DFT results

crystal; space group; system; functional; remark; result; measured
NbOBrI; -; sheet, +0.75% biaxial strain in its plane; GGA-PBE; -; ionization potential (IP) 5.51 eV; -
ZrV4N5; R-3m, no. 166; -; MACE-MPA-0 (machine-learned potential); -; formation energy from the elements -1.14 eV atom⁻¹; -
3R-TaS2; R3m; -; PBE+D3(BJ); -; "density 7.249 g/cm3; mean distance to the closest neighbouring atom 2.466 Å; lattice constant a 3.300 Å; lattice parameter c 17.86 Å; average distance from the Ta site to its 6 nearest neighbors 2.467 Å"; "a = 3.32, c = 17.94 Å (3-layer polytype, powder X-ray diffraction); TaS2 (hexagonal): density 6.86 g/cm³ (298 K)"
LiMg14BiO16; P4/mmm, no. 123; (001) biaxial strain, ε = +1%; GGA-PBEsol; -; "E_strained − E_unstrained 1.620 meV per atom; mean in-plane normal stress in the tension-positive convention 2.829 GPa"; -
ordered Ga0.5Al0.5Bi; P3m1, no. 156; -; GGA-PBE; doubtful: it includes the strain energy of another functional's geometry; formation energy from the elements 0.06 eV atom⁻¹; -
Sn2Zr3CGe4; Imm2, no. 44; -; GGA-PBEsol; -; density of states N(E) averaged over approximately E_F ± 0.2 eV 0.339 states/eV per atom; -
SbNbO4; P21/c; -; HSE06@PBE; -; calculated lowest direct bandgap 3.455 eV; SbNbO4 (Pna21): band gap 3.1 eV (powder)
TaSbO5; Amm2, no. 38; -; HSE06@PBE; -; calculated band gap E_g 2.97 eV; -